Calculated properties

Compound  Symmetry  System  Method  Remark  Ionization potential (IP) [eV]  experiment
monoclinic ordered GaSe₀.₈₇₅S₀.₁₂₅  Cm  sheet, layer number N = 1  LDA  -  6.09  -
Ge3C  P63mc  (11-20) surface, 9.1 Å film  PBE  -  4.34  -
SrCaSi  Pnma  (001) surface, 9.1 Å film  LDA  -  2.66  -
monoclinic Ga₆PAs₅  Cm  (010) slab, thickness t = 18.2 Å  HSE06@PBE  -  5.28  -
epsilon-InSe  P6̄m2  sheet, layer count 2  PBE0@PBE  -  6.32  -
ZnO  -  (100) film, about 11 Å thick, with Cd for the outermost Zn  HSEsol  -  6.55  -
KF  -  (110) film, film thickness ~11 Å  HSE06  -  7.11  -
monoclinic Ge₂BiSbTe₅  Cm  (010) slab, thickness t = 12.1 Å  LAK  -  4.55  -
trigonal MoSSe  P3̄m1  sheet, layer count 3  rev-vdW-DF2  doubtful  4.81  -
orthorhombic ordered Ge₀.₅Si₀.₅O₂  Cmmm  (010) slab, thickness t = 9.2 Å  HSE03  -  8.58  -
cubic AlN  F4̄3m  (110) slab, thickness t = 6.2 Å  RPBE  -  5.60  AlN (P63mc): ionisation energy 9.5 eV (air-exposed epitaxial film, unchanged after sputter and anneal, synchrotron ARUPS)
orthorhombic SnGeSi₄  Imm2  (010) slab, 6.1 Å slab, dangling bonds saturated with H  LDA  -  4.73  -
tetragonal BeZnSe₂  I4̄2d  (110) slab, thickness t = 9.7 Å  PBEsol+D3(BJ)  -  5.87  -
cubic CaCl₂  Fm3̄m  (111) slab, thickness t = 7.6 Å  PBEsol  -  7.34  -
GeC  -  neutral C-on-Ge antisite in a sheet, 32-atom cell  r²SCAN  -  4.99  -
triclinic PbC₂O₄  P1̄  sheet, layer count 2  PBE  -  5.64  -
trigonal ordered Cd₀.₅Hg₀.₅S₀.₅Se₀.₅  P3m1  (112̄0) slab, thickness t = 8.4 Å  revPBE  -  5.59  -
gamma-GaSe  R3m  sheet, layer count 2  LDA  -  5.67  GaSe (P-6m2): ionisation energy 5.4 eV (ultraviolet photoemission in ultrahigh vacuum)
tetragonal ordered PbS₀.₈Se₀.₂  I4/mmm  (100) slab, thickness t = 4.2 Å  HSE06  -  5.19  -
tetragonal LaSi₂TaO₈  I4̄m2  (100) slab, thickness t = 10.3 Å  PW91  -  6.91  -
orthorhombic ordered Sb₂S₁.₅Se₁.₅  Pmn2₁  sheet, layer count 2  r2SCAN+D3(BJ)  -  5.45  -
ordered BiAsSe₁.₅Te₁.₅  -  sheet  PBEsol  doubtful  5.78  -
trigonal AgGaSeTe  P3m1  (112̄0) slab, thickness t = 9.6 Å  PBE+D3(BJ)  -  5.24  -
trigonal ordered GaSe₀.₅S₀.₅  P3̄m1  sheet, layer number N = 1  HSE06@PBE  doubtful  6.68  -
InAl₂P₃  -  (010) film, thickness ≈ 12 Å, indexed as {110} in the underlying cubic cell, N substituted for the outermost P  HSE06@PBE  -  5.24  -
tetragonal ordered SrZr₀.₅Ti₀.₅O₃  I4/m  (100) slab, thickness t = 11.2 Å  B3LYP  -  7.27  -
akimotoite (MgSiO3)  R-3  (0001) surface, 9.1 Å film  HSE06@PBE  -  6.49  -
monoclinic LiSbSe₂  Cm  (010) slab, thickness t = 11.4 Å  RPBE  -  5.06  -
zinc-blende SiGe  F-43m  (110) surface, 5.9 Å film, hydrogen-capped  HSEsol  -  5.14  -
MgO  -  (001) film, film thickness ~8 Å  PBEsol  -  5.27  -
cubic C  Fd3̄m  (111) slab, 8.2 Å slab, dangling bonds saturated with H  HSE06  -  4.31  -
monoclinic BiSbSeTe₂  Pm  sheet, layer number N = 1  LDA  doubtful  5.23  -